Compound	Space group	Case	Theory	Remark	Result	experiment
cubic perovskite RbCaBr3	-	-	optB88-vdW	-	computed smallest direct gap 4.396 eV	-
TiPtAl	P63/mmc	-	r²SCAN	doubtful: the average over energy may be far from the value at the Fermi level itself, and can even change the other way	density of states within about 0.2 eV of the Fermi level 0.647 states/eV per atom	-
ScCo2Sn	Fm-3m	-	GGA-PBEsol	-	lattice constant a 6.117 Å; density 8.169 g/cm³; mean distance to the nearest neighbour 2.649 Å	a = 6.19 Å (298 K)
Sc3In2Al2N7	R-3m	biaxial ε∥ = +1%, (0001) plane	r²SCAN	without LO-TO splitting	highest zone-center phonon 699 cm-1	-
Y2IrSi	Amm2	-	r2SCAN+SOC	-	volume 22.0 Å³/atom	-
LaIBr2	Cmc21	-	rVV10	-	volume 34.7 Å³/atom	-
MnRuNiAl	F-43m	+0.75% uniaxial strain along [001]	PBEsol+DMFT	-	largest lasting moment of a d shell in the paramagnet 3.399 μB; largest instantaneous moment of a d shell 3.599 μB	-
Sc2ZrPt3	Immm	-	GGA-PBEsol	-	elastic Debye temperature 257.4 K	-
beta-Cu2HgI4	I-42m	uniaxial strain ∥ [001]: -1.5%	LDA	-	lowest optical phonon at the zone centre (negative if imaginary) 41.01 cm⁻¹	-
K4SiCN4	C2/m	-	PBEsol+D3(BJ)	doubtful: the cell and its end members may not have kept one structure	energy of mixing from K2CN2 and K2SiN2 in the C2/m structure 28.58 meV/atom	-
ZnO	R3m	-	GGA-PBEsol	-	lowest optical phonon at the zone centre (negative if imaginary) 56.08 cm⁻¹	-
TiNiAl2	P4/mmm	-	r²SCAN	-	density of states within about 0.2 eV of the Fermi level 0.566 states/eV per atom; mean Fermi velocity 4.152 10⁵ m/s; shear modulus (Hill average) 85.09 GPa; Young's modulus (Hill average) 212.4 GPa; elastic constant C11 228.8 GPa; elastic constant C12 95.92 GPa	-
SiGe	P-6m2	-	LDA	-	computed smallest direct gap 0.425 eV	-
LaYFe2Ge2Si4	Amm2	on the lattice of LaYRu2Ge2Si4	r²SCAN	-	density of states within about 0.2 eV of the Fermi level 0.444 states/eV per atom	-
Na2TeSOF4	Cm	-	GGA-PBEsol	-	hole mass (harmonic mean over directions) 3.002 m_e	-
Ni2SeO	Fmmm	-	HISS	-	volume 13.8 Å³/atom	-
RbKMg2Sb2	P4mm	-	vdW-DF-cx	-	formation energy -0.67 eV/atom	-
As2S3	Pnma	-	r2SCAN+D3(BJ)	without LO-TO splitting	highest zone-center phonon 403 cm-1	-
LiLa2AuO2Se2	P-4m2	-	GGA-PBEsol	-	elastic Debye temperature 268.1 K	-
Ti4ZrV3C4	R3m	-	PET-OMAD-S (machine-learned potential)	-	lowest optical phonon at the zone centre (negative if imaginary) 183.5 cm⁻¹	-
NaCl-type CdS	-	biaxial ε∥ = -1%, (001) plane	PET-OMat-S (machine-learned potential)	-	energy relative to the unstrained cell 1.718 meV/atom; mean in-plane stress, positive in tension -1.336 GPa	-
epsilon-FeSi-type NiSi	-	-	AM05	-	volume 11.1 Å³/atom	NiSi (Pnma): volume = 12.09 Å³/atom (diffraction)
2H-VTe2	P63/mmc	-	rVV10	-	magnetic moment 0.31 μB/atom	-
VGaF6	R-3	using the NiGaF6 cell parameters	CHGNet 0.3.0 (machine-learned potential)	without LO-TO splitting	highest zone-center phonon 547 cm-1	-